Calculated properties

Task: estimate the r²SCAN result for the (331) surface of L21 MgNi2Sn (no spin).
Answer: WF 4.04 eV

Task: estimate the r²SCAN result for the (100) surface of TiBe4 (I4/mmm).
Answer: WF 4.74 eV

Task: estimate the r²SCAN result for the (110) surface of NiZr3N3 (P4/mmm) (no spin).
Answer: WF 2.70 eV

Task: estimate the r2SCAN+rVV10 result for the (221) surface of CsCl-type LaTl (Pm-3m).
Answer: WF 3.25 eV

Q: What does r2SCAN+rVV10 give for the (310) surface of Fe3Al2Ge (C2/m)?
A: The WF is 4.53 eV.

Q: What does GGA-PBEsol give for the (301) surface of Ca3Au3In (Pnma)?
A: The WF is 3.24 eV.

Q: What does GGA-PBEsol give for the (211) surface of Tc5Si3 (I4/mcm)?
A: The WF is 4.78 eV.

Task: estimate the r²SCAN result for the (11-20) surface of W5N6 (P6_3/mcm).
Answer: WF 5.11 eV

Task: estimate the r²SCAN result for the (11-20) surface of PrMg2Ni7Al2 (R-3m) (no spin).
Answer: WF 3.84 eV

Q: What does r2SCAN+rVV10 give for the (10-12) surface of Y5Si3 (P6_3/mcm)?
A: The WF is 3.47 eV.
In experiments on Y5Si3 (P63/mcm), the work function is 3.5 eV.

Task: estimate the r2SCAN+rVV10 result for the (02-21) surface of L11 NiCu (R-3m).
Answer: WF 4.77 eV

Q: What does r²SCAN give for the (01-12) surface of ZrNb2C3 (P-3m1)?
A: The WF is 3.46 eV.

Q: What does r²SCAN give for the (10-12) surface of Lu2CoAl3 (P63/mmc)?
A: The WF is 3.53 eV.

Q: What does r2SCAN+rVV10 give for the (31-1) surface of La2AlGe2 (C2/c)?
A: The WF is 3.56 eV.

Q: What does r²SCAN give for the (10-13) surface of CaYIn (P63/mmc)?
A: The WF is 3.16 eV.

Q: What does r²SCAN give for the (10-14) surface of Er2InTe (R-3m)?
A: The WF is 3.79 eV.

Q: What does r²SCAN give for the (221) surface of TiVIr2 (Cmcm)?
A: The WF is 4.60 eV.

Q: What does r²SCAN give for the (101) surface of Ti3TaN2 (P21/m)?
A: The WF is 3.54 eV.

Q: What does r²SCAN give for the (11-21) surface of ErCu4Be (P-6m2)?
A: The WF is 3.99 eV.

Task: estimate the r²SCAN result for the (201) surface of Hf2MnSi2 (P4/mbm).
Answer: WF 4.36 eV

Q: What does GGA-PBEsol give for the (131) surface of HfTi2Ge (Cmcm)?
A: The WF is 4.34 eV.

Q: What does GGA-PBEsol give for the (21-30) surface of ZrTi3 (P63/mmc)?
A: The WF is 3.48 eV.

Q: What does r²SCAN give for the (30-1) surface of AlZr6N3 (P2_1/m)?
A: The WF is 3.91 eV.

Task: estimate the r²SCAN result for the (101) surface of NbWSi (Pnma).
Answer: WF 4.24 eV